1. orthorhombic Mo1 Zr3 (Cmmm), with the lattice vectors of Ta$_3$Mo: HSE06 hybrid DFT calculated band gap E$_g$ 0.00 eV
2. rock salt niobium carbide, under biaxial strain of +1% in the (110) plane: MEAM (force field) E(ε) − E(0) 4.422 meV atom⁻¹, mean in-plane stress σ$_∥$ (positive = tensile) 5.900 GPa
3. orthorhombic B3 Nb2 (Imm2): r²SCAN-L V/N 10.8 A^3/atom
4. cubic La1 O6 P1 Ra2 (Fm$\bar{3}$m): PET-MAD-S 1.6 (machine-learned potential) lowest optical-branch frequency at the BZ center (negative for an imaginary mode) 106.7 cm⁻¹
5. tetragonal Mn3 Ta2 Ti1 (P4/mmm): DFT (PBEsol) lowest optical-branch frequency at the BZ center (negative for an imaginary mode) 81.62 cm⁻¹
6. hexagonal Cu1 In1 Zr1 (P6$_3$mc), with the lattice vectors of ZrAuIn: r2SCAN meta-GGA lowest optical-branch frequency at the BZ center (negative for an imaginary mode) 84.08 cm⁻¹
7. rhombohedral ordered Ge$_{0.5}$Si$_{3.5}$C (R3m), at a pressure of 6 GPa: DFT (PBEsol) V/N 15.4 A^3/atom
8. CoCu2Al (Pmmm): SevenNet-l3i5 (machine-learned potential) Voigt–Reuss–Hill shear modulus 47.94 GPa, Hill-averaged Young's modulus 130.4 GPa, Poisson's ratio from the Hill-averaged bulk and shear moduli 0.360, isotropic aggregate V$_P$ 5.431 km s⁻¹, polycrystalline transverse sound velocity 2.541 km s⁻¹, Debye temperature (elastic) 372.9 K
9. NbVIr2 (P4/mmm): DFT (PBEsol) formation enthalpy -0.53 eV per atom
10. tetragonal Cu1 Mg3 Sc4 (P4/mmm): optB88-vdW calculated band gap E$_g$ 0.00 eV
11. TaW4 (R-3m), +1% biaxial strain in the (11-20) plane: r²SCAN+SOC near-Fermi-level density of states (DOS, window half-width ≈ 0.2 eV) 0.353 states/eV per atom, E(ε) − E(0) 4.587 meV atom⁻¹, mean in-plane stress σ$_∥$ (positive = tensile) 4.633 GPa
12. orthorhombic Li$_2$S (lithium sulfide) (Pnma): HSE06 hybrid DFT calculated band gap E$_g$ 4.94 eV
13. Ru2Ge3 (P-4c2), +3% biaxial strain in the (001) plane, other dimensions held: r2SCAN meta-GGA calculated minimum direct band gap 0.364 eV; vs observed: unstrained Ru2Ge3 (tetragonal (high-temperature), P-4c2): band gap 0.34 eV (high-temperature phase, from resistivity, resistivity vs temperature)
14. hexagonal ordered Ba$_{0.5}$Sr$_{0.5}$ZrO$_3$ (P$\bar{6}$m2): r²SCAN+rVV10 formation enthalpy -3.56 eV per atom
15. Pt2Pd3 (I4/mmm), +1.5% biaxial strain in the (110) plane: r2SCAN meta-GGA (remark: without LO-TO splitting) highest optical phonon frequency at Γ 197 cm⁻¹
16. orthorhombic Mg2 Ni1 O3 (Immm), -1.5% axial strain in the [100] direction: HSE06 hybrid DFT longest Mg–X distance (X = first-shell neighbor) 2.103 Å, average strain perpendicular to the loading direction 0.323 %
17. NbIr (P4/mmm), +1.6% biaxial strain in the (110) plane: PET-OMAD-S (machine-learned potential) (remark: without LO-TO splitting) highest optical phonon frequency at Γ 200 cm⁻¹
18. monoclinic Br4 Cs1 In1 Tl2 (P2/m): DFT-LDA (remark: doubtful: it includes the strain energy of another functional's geometry) formation enthalpy -1.21 eV per atom
19. 1T-tantalum diselenide, +2% axial strain in the [1$\bar{1}$00] direction: r²SCAN+rVV10 V/N 22.3 A^3/atom; vs observed: unstrained TaSe2 (P63/mmc): volume 21.58 Å³/atom (diffraction)
20. orthorhombic Ba2 Cu1 Pt1 (Amm2): MACE-MPA-0 (machine-learned potential) formation enthalpy -0.42 eV per atom
21. tetragonal Fe4 Ir1 (I4/m): SevenNet-0 (machine-learned potential) bulk elastic modulus 167 GPa
22. FeGa2 (Pmmm): HSE06 hybrid DFT V/N 16.5 A^3/atom
23. BaCaOSe (P63mc), on the lattice of BaCaOS: DFT (PBEsol) lowest optical-branch frequency at the BZ center (negative for an imaginary mode) 48.64 cm⁻¹, orientationally averaged electronic relative permittivity ε$_r$,∞ 4.418, directionally averaged long-wavelength refractive index 2.102, refractive index difference n$_e$ − n$_o$ -0.019
24. tetragonal Al2 Nb2 Ru5 Ti1 (P4/mmm): HSE06 hybrid DFT V/N 14.4 A^3/atom
25. orthorhombic B3 In2 P5 (Imm2): PET-OMAD-S (machine-learned potential) Voigt–Reuss–Hill shear modulus 63.90 GPa, Hill-averaged Young's modulus 159.3 GPa, Poisson's ratio from the Hill-averaged bulk and shear moduli 0.247, isotropic aggregate V$_P$ 6.580 km s⁻¹, polycrystalline transverse sound velocity 3.816 km s⁻¹, Debye temperature (elastic) 502.7 K
26. rhombohedral Hg1 Mg2 O3 (R$\bar{3}$m): HSE06 hybrid DFT formation enthalpy -1.92 eV per atom
27. orthorhombic Br3 Cl1 K2 Pd1 (Amm2): r2SCAN meta-GGA (remark: without LO-TO splitting) highest optical phonon frequency at Γ 295 cm⁻¹
28. Zn2SnGeBi4 (I-4): SevenNet-l3i5 (machine-learned potential) (remark: without LO-TO splitting) highest optical phonon frequency at Γ 151 cm⁻¹
29. tetragonal AlTaO$_4$ (aluminum tantalate) (I4$_1$md): G0W0+BSE binding energy E$_{bind}$ of the lowest momentum-direct exciton 0.521 eV, n(589 nm) with excitonic effects 2.130
30. rhombohedral As2 Bi1 Ca3 H3 Zn3 (R3): r²SCAN+SOC conduction-band effective mass 0.30 m_0
31. rhombohedral Na1 S2 Sc1 (R3m): DFT (PBEsol) lowest optical-branch frequency at the BZ center (negative for an imaginary mode) 124.6 cm⁻¹, orientationally averaged electronic relative permittivity ε$_r$,∞ 6.276, directionally averaged long-wavelength refractive index 2.505, refractive index difference n$_e$ − n$_o$ -0.457
32. B2 TiCo (Pm$\bar{3}$m): DFT (PBEsol) total magnetic moment per atom 0.40 μB/atom